First-principles data

Task: estimate the r2SCAN+rVV10 result for Ba2Ir2GeSi (P4mm) (remark: metallic, and in good metals electrons carry most of the heat).
Answer: ratio of bulk to shear moduli (K/G) 1.51, longitudinal speed of sound 3.01 km s⁻¹, vt 1.78 km s⁻¹, average acoustic velocity 1.98 km s⁻¹, Debye temperature 194 K and minimum lattice thermal conductivity 0.40 W m-1 K-1

Q: What does r2SCAN+U+rVV10 give for MnF5 (P21)?
A: The ratio of bulk to shear moduli (K/G) is 1.36, the longitudinal speed of sound is 3.00 km s⁻¹, the vt is 1.83 km s⁻¹, the average acoustic velocity is 2.02 km s⁻¹, the Debye temperature is 261 K and the minimum lattice thermal conductivity is 0.70 W m-1 K-1.

Q: What does r2SCAN+rVV10 give for galena (PbS)?
A: The ratio of bulk to shear moduli (K/G) is 1.84, the longitudinal speed of sound is 3.72 km s⁻¹, the vt is 2.09 km s⁻¹, the average acoustic velocity is 2.33 km s⁻¹, the Debye temperature is 233 K and the minimum lattice thermal conductivity is 0.50 W m-1 K-1.
When it is measured, the longitudinal speed of sound is 3450 m/s, or 3.45 km/s (300 K, ultrasonic pulse-echo), the transverse speed of sound is 1910 m/s (NaCl type), the mean speed of sound is 2.128 km/s and the Debye temperature is 227 K (cubic, single crystal).

Task: estimate the r²SCAN result for La2MgZn6 (P-3m1) (remark: metallic, and in good metals electrons carry most of the heat).
Answer: ratio of bulk to shear moduli (K/G) 4.71, longitudinal speed of sound 3.51 km s⁻¹, vt 1.43 km s⁻¹, average acoustic velocity 1.62 km s⁻¹, Debye temperature 176 K and minimum lattice thermal conductivity 0.47 W m-1 K-1

Task: estimate the r²SCAN result for ScZrNi2Sn2 (R3m) (remark: metallic, and in good metals electrons carry most of the heat).
Answer: ratio of bulk to shear moduli (K/G) 1.97, longitudinal speed of sound 5.25 km s⁻¹, vt 2.89 km s⁻¹, average acoustic velocity 3.22 km s⁻¹, Debye temperature 358 K and minimum lattice thermal conductivity 0.86 W m-1 K-1

Task: estimate the r²SCAN result for Ba3CaPt2O9 (P-3m1) (remark: metallic, and in good metals electrons carry most of the heat).
Answer: ratio of bulk to shear moduli (K/G) 1.95, longitudinal speed of sound 5.41 km s⁻¹, vt 2.98 km s⁻¹, average acoustic velocity 3.32 km s⁻¹, Debye temperature 409 K and minimum lattice thermal conductivity 1.1 W m-1 K-1

Task: estimate the r²SCAN result for La10Bi8O27 (P1).
Answer: ratio of bulk to shear moduli (K/G) 2.14, longitudinal speed of sound 3.77 km s⁻¹, vt 2.02 km s⁻¹, average acoustic velocity 2.26 km s⁻¹, Debye temperature 256 K and minimum lattice thermal conductivity 0.63 W m-1 K-1

Q: What does r²SCAN give for CuAu5Zn4 (P4/mmm) (remark: metallic, and in good metals electrons carry most of the heat)?
A: The ratio of bulk to shear moduli (K/G) is 7.07, the longitudinal speed of sound is 3.43 km s⁻¹, the vt is 1.18 km s⁻¹, the average acoustic velocity is 1.35 km s⁻¹, the Debye temperature is 161 K and the minimum lattice thermal conductivity is 0.52 W m-1 K-1.

Task: estimate the r²SCAN result for Ba3SnRuO7 (I4mm) (remark: metallic, and in good metals electrons carry most of the heat).
Answer: ratio of bulk to shear moduli (K/G) 1.95, longitudinal speed of sound 5.59 km s⁻¹, vt 3.09 km s⁻¹, average acoustic velocity 3.44 km s⁻¹, Debye temperature 416 K and minimum lattice thermal conductivity 1.1 W m-1 K-1

Task: estimate the r2SCAN+rVV10 result for Ba2(C2O4)2·7H2O (C2/c).
Answer: ratio of bulk to shear moduli (K/G) 3.13, longitudinal speed of sound 4.58 km s⁻¹, vt 2.17 km s⁻¹, average acoustic velocity 2.44 km s⁻¹, Debye temperature 340 K and minimum lattice thermal conductivity 1.1 W m-1 K-1

Task: estimate the r²SCAN result for In2Ga8Al (P4/mmm) (remark: metallic, and in good metals electrons carry most of the heat).
Answer: ratio of bulk to shear moduli (K/G) 6.86, longitudinal speed of sound 3.05 km s⁻¹, vt 1.06 km s⁻¹, average acoustic velocity 1.21 km s⁻¹, Debye temperature 132 K and minimum lattice thermal conductivity 0.39 W m-1 K-1

Task: estimate the r2SCAN+U result for brannerite-type MnV2O6 (C2/m).
Answer: ratio of bulk to shear moduli (K/G) 1.71, longitudinal speed of sound 5.82 km s⁻¹, vt 3.33 km s⁻¹, average acoustic velocity 3.70 km s⁻¹, Debye temperature 491 K and minimum lattice thermal conductivity 1.4 W m-1 K-1

Task: estimate the r²SCAN result for ScMg4Hf (P4/mmm) (remark: metallic, and in good metals electrons carry most of the heat).
Answer: ratio of bulk to shear moduli (K/G) 1.47, longitudinal speed of sound 5.04 km s⁻¹, vt 3.01 km s⁻¹, average acoustic velocity 3.33 km s⁻¹, Debye temperature 353 K and minimum lattice thermal conductivity 0.78 W m-1 K-1

Q: What does r²SCAN give for La3Mg3PdIn2 (P-62m) (remark: metallic, and in good metals electrons carry most of the heat)?
A: The ratio of bulk to shear moduli (K/G) is 2.19, the longitudinal speed of sound is 3.84 km s⁻¹, the vt is 2.05 km s⁻¹, the average acoustic velocity is 2.29 km s⁻¹, the Debye temperature is 226 K and the minimum lattice thermal conductivity is 0.49 W m-1 K-1.

Task: estimate the r²SCAN result for KSmP2S6 (P21).
Answer: ratio of bulk to shear moduli (K/G) 1.69, longitudinal speed of sound 3.57 km s⁻¹, vt 2.06 km s⁻¹, average acoustic velocity 2.28 km s⁻¹, Debye temperature 234 K and minimum lattice thermal conductivity 0.51 W m-1 K-1

Q: What does r²SCAN give for La5Zn (P4/mmm) (remark: metallic, and in good metals electrons carry most of the heat)?
A: The ratio of bulk to shear moduli (K/G) is 1.68, the longitudinal speed of sound is 2.92 km s⁻¹, the vt is 1.68 km s⁻¹, the average acoustic velocity is 1.87 km s⁻¹, the Debye temperature is 171 K and the minimum lattice thermal conductivity is 0.33 W m-1 K-1.